| compound | symmetry | case | measured | functional | remark | result |
|---|---|---|---|---|---|---|
| BaAl2Se4 | I4/m | on the lattice of BaFe2Se4 | - | PBEsol | - | lowest optical phonon at the zone centre (negative if imaginary) 60.70 cm⁻¹ |
| ordered Al1.5Ga0.5SbBi | Fmm2 | uniaxial strain ∥ [010]: -2% | - | r2SCAN | - | volume 30.4 Å³ per atom |
| MgLaPdSi2 | F222 | - | - | vdW-DF3-opt2 | - | volume 19.2 Å³ per atom |
| BeCu2SiS4 | I-42m | +2% (100) biaxial strain | - | PET-MAD-S 1.6 (machine-learned potential) | - | energy relative to the unstrained cell 4.685 meV/atom; mean in-plane stress, positive in tension 2.249 GPa |
| Zr2PtCuAl4 | Amm2 | - | - | PBEsol | without LO-TO splitting | highest zone-center phonon 411 cm⁻¹ |
| HfPdAgAl | F-43m | at 5 GPa | - | r2SCAN+SOC | - | volume 16.4 Å³ per atom |
| MgLa2N2 | I4/mmm | - | - | HSE06 | doubtful: it includes the strain energy of another functional's geometry | formation energy -1.04 eV per atom |
| ordered Cd0.2Zn0.8Se | R3m | -0.75% (0001) biaxial strain | Cd0.2Zn0.8Se (alloy, zincblende, F-43m): band gap = 2.37 eV (film, 300 K, spectroscopic ellipsometry) | LMBJ | - | computed band gap 2.26 eV |
| mercuric oxide | P3221 | - | HgO (Imm2): volume = 16.13 Å³/atom (diffraction) | LDA | - | volume 15.3 Å³ per atom |
| Mg2Bi2O7 | C2/m | - | - | HSE06 | - | bulk modulus 86 GPa |
| TaPdCu4 | F-43m | - | - | LDA | - | formation energy -0.12 eV per atom |
| ordered Zn0.5Cd0.5Te | P3m1 | - | - | rVV10 | without LO-TO splitting | highest zone-center phonon 185 cm⁻¹ |
| Ba2Al | I4/mmm | - | - | LDA | doubtful: it relaxed to a cell whose proportions differ from the given one's by over 8% | volume 37.9 Å³ per atom |
| ordered Mo0.25W0.75O3 | Pm | +1.6% (001) biaxial strain | - | r2SCAN | - | volume 14.3 Å³ per atom |
| Ba2HFBr2 | P-4m2 | - | - | PET-MAD-S 1.6+D3(BJ) (machine-learned potential) | - | shear modulus (Hill average) 19.89 GPa; Young's modulus (Hill average) 50.74 GPa; elastic constant C11 68.11 GPa; elastic constant C12 20.72 GPa; elastic constant C13 28.30 GPa; elastic constant C33 49.61 GPa |
| TaNbCu3Al3 | P4mm | -3% (001) biaxial strain | - | PBEsol | - | lowest optical phonon at the zone centre (negative if imaginary) 113.0 cm⁻¹ |